Computed values

* N6 Nb4 Ti1 V1 (space group Pmm2), external pressure of 8 GPa: BLYP calculated band gap 0.0 eV
* HfAu (space group Pm-3m): AM05 formation energy -0.4 eV per atom
* Bi1 Na1 Se1 Te1 (space group R3m): PET-MAD-S 1.6 (machine-learned potential) volume 30 Å³ per atom
* CdZn3SeTe3 (space group P3m1), at 1.5 GPa: PBE+D3(BJ) calculated smallest direct gap 0.337 eV
* Al1 Ga5 In2 P8 (space group P3m1), +2% uniaxial strain parallel to [1-100]: PET-OMAD-S (machine-learned potential) volume 22 Å³ per atom
* Cd3HgZn2S6 (space group Cm), -1.2% uniaxial strain along [100]: r²SCAN hole mass (harmonic mean over directions) 0.425 m_e, energy relative to the unstrained cell 0.779 meV/atom, uniaxial stress, positive in tension -0.766 GPa
* Fe1 O3 Sb1 (space group R3m), -0.75% uniaxial strain parallel to [0001]: GGA-PBE net magnetic moment 0.0 μB per atom
* grattarolaite (Fe3PO7) (space group R3m), biaxial ε∥ = -2.25%, (0001) plane: r²SCAN (remark: not the ground state) volume 11 Å³ per atom [experiment: unstrained Fe3PO7 (R3m): volume 11.54 Å³/atom (diffraction)]